Simulation summary

Mg6SnO8 in Fm-3m, under biaxial strain of -1.5% in the (001) plane
functional: DFT-PBEsol
remark: doubtful
hole mass (harmonic mean over directions): 1.443 m_e

Ba3MgTa2O9 in P-3m1, 3 GPa
functional: DFT-HSE06
remark: doubtful
hole mass (harmonic mean over directions): 1.227 m_e

C4H6N6O3 in C2/c, (001) in-plane biaxial strain of +2.4%, no out-of-plane cell relaxation
functional: r²SCAN+D3(BJ)
remark: doubtful
hole mass (harmonic mean over directions): 5.613 m_e

ordered CuGa0.5Al0.5S2 in I-4, +3% strain applied along the [110] axis
functional: DFT-r2SCAN
hole mass (harmonic mean over directions): 0.696 m_e
energy relative to the unstrained cell: 5.028 meV/atom
uniaxial stress, positive in tension: 2.979 GPa

C3Cl3N3 in C2/c
functional: HSE06+D3(BJ)
remark: doubtful
hole mass (harmonic mean over directions): 1.828 m_e

BaIn2O4 in R-3m
functional: rev-vdW-DF2
remark: doubtful
hole mass (harmonic mean over directions): 2.716 m_e

InGa3Se4 in R3m
functional: r²SCAN+D3(BJ)
hole mass (harmonic mean over directions): 0.276 m_e

BaZrTi2O7 in C2
functional: DFT-HSE06
remark: doubtful
hole mass (harmonic mean over directions): 3.178 m_e

C5H10N2Te2 in C2/c, 6 GPa
functional: r²SCAN+D3(BJ)
hole mass (harmonic mean over directions): 0.713 m_e

MgZn5S6 in P3m1
functional: DFT-PBEsol
hole mass (harmonic mean over directions): 0.478 m_e

C4H8N10O8 in P-1, at 4.5 GPa
functional: rVV10
hole mass (harmonic mean over directions): 2.816 m_e

ZnGeO3 ilmenite, +0.75% shear deformation between [0001] and [1-100]
functional: DFT-r2SCAN
remark: doubtful
hole mass (harmonic mean over directions): 2.142 m_e

orthorhombic GeS in Pnma
functional: DFT-r2SCAN
hole mass (harmonic mean over directions): 1.031 m_e
median energy of the optical transitions: 4.416 eV
observed: hole mass 2.44 m_e (orthorhombic layered, along c, 77 K, ARPES)

Rb2LaInO4 in P2/m, at the lattice parameters of Rb2LaYO4
functional: vdW-DF-cx
hole mass (harmonic mean over directions): 1.532 m_e

C3H3BrO2 in Cmc21
functional: r²SCAN+D3(BJ)
remark: doubtful
hole mass (harmonic mean over directions): 5.351 m_e

GaBiS2 in R-3m
functional: GAM
hole mass (harmonic mean over directions): 0.192 m_e

Ca3Mg6Sb2NAs3 in P31m
functional: TPSS
hole mass (harmonic mean over directions): 0.395 m_e

Na2BaNb2O7 in I4/mmm
functional: TPSS
hole mass (harmonic mean over directions): 1.876 m_e

ordered Mg0.25Hg0.5Zn0.25Te in P-4m2
functional: DFT-PBEsol
hole mass (harmonic mean over directions): 0.087 m_e

CuScO2 in Fdd2
functional: DFT-PBEsol
remark: doubtful
hole mass (harmonic mean over directions): 3.289 m_e

LaH2Br in R-3m, at the lattice parameters of LaH2I
functional: rev-vdW-DF2
hole mass (harmonic mean over directions): 0.637 m_e
elastic constant C11: 86.37 GPa
elastic constant C12: 20.19 GPa
elastic constant C13: -2.01 GPa
elastic constant C33: -1.93 GPa

GaSbO4 in C2/m, +1.5% shear deformation between [010] and [001]
functional: DFT-PBEsol
remark: doubtful
hole mass (harmonic mean over directions): 6.050 m_e

B2S2O9 in C2, 1.5 GPa
functional: MS1
hole mass (harmonic mean over directions): 2.613 m_e

orthorhombic BaSi2, under biaxial strain of +1.5% in the (010) plane
functional: DFT-r2SCAN
hole mass (harmonic mean over directions): 0.558 m_e
energy relative to the unstrained cell: 2.317 meV/atom
mean in-plane stress, positive in tension: 0.853 GPa

C2H6O6 in P21/c
functional: vdW-DF-cx
remark: doubtful: it relaxed to a cell whose proportions differ from the given one's by over 8%
hole mass (harmonic mean over directions): 1.647 m_e

C2N4O4Se3 in C2/c
functional: rVV10
remark: doubtful
hole mass (harmonic mean over directions): 2.262 m_e

Sr3MoS6 in P21/c
functional: DFT-r2SCAN
hole mass (harmonic mean over directions): 0.404 m_e

Kr in Fm-3m, (111) in-plane biaxial strain of +3%, no out-of-plane cell relaxation
functional: DFT (LDA)
remark: doubtful
hole mass (harmonic mean over directions): 2.803 m_e

Ba2GaNbO6 in P4/mmm
functional: DFT-HSE06
remark: doubtful
hole mass (harmonic mean over directions): 1.441 m_e

MgPb4SSe4 in I4/m, 3 GPa
functional: AM05
hole mass (harmonic mean over directions): 0.183 m_e

ordered SnSe0.5Te0.5 in Pmn21, +0.8% strain applied along the [100] axis
functional: DFT (LDA)
hole mass (harmonic mean over directions): 0.209 m_e

C6H16Al2Cl4N2 in P-1, 1 GPa
functional: rVV10
hole mass (harmonic mean over directions): 2.507 m_e